Calculated properties

## fluorite-type PtAl2 (space group Fm-3m)
optB88-vdW results
density of states within about 0.2 eV of the Fermi level: 0.397 states/eV per atom
mean Fermi velocity: 9.910 10⁵ m/s

## elemental selenium (space group No. 12)
LDA results
volume: 22.5 Å³ per atom
lab value: Se (P21/c): volume = 29.25 Å³/atom (150 K, diffraction)

## HfTi3O8 (space group No. 3)
PBEsol results
lattice constant a: 4.639 Å
lattice constant b: 5.550 Å
lattice constant c: 4.960 Å
density: 5.853 g/cm³
mean distance to the nearest neighbour: 1.891 Å
β of the conventional cell: 90.95 °

## gallium bismide (space group No. 221)
MACE-MPA-0 (machine-learned potential) results
remark: doubtful: the cell is unstable against strain in DFT
elastic constant C11: 49.70 GPa
elastic constant C12: 54.45 GPa
elastic constant C44: 13.07 GPa

## Zn5S4Se (space group I-4m2)
PBEsol results
mean electron mass: 0.15 electron masses

## Li2AgBi (space group No. 225), same cell size and shape as Li2AgSn
WC+SOC results
density of states within about 0.2 eV of the Fermi level: 0.263 states/eV per atom
mean Fermi velocity: 7.980 10⁵ m/s

## Al4Cr3C6 (space group No. 166)
PET-OMat-S (machine-learned potential) results
remark: without LO-TO splitting
top optical phonon: 832 cm⁻¹

## In2Al5AsSb4P2 (space group Cm)
HSE06+D3(BJ)-ATM results
calculated band gap: 1.23 eV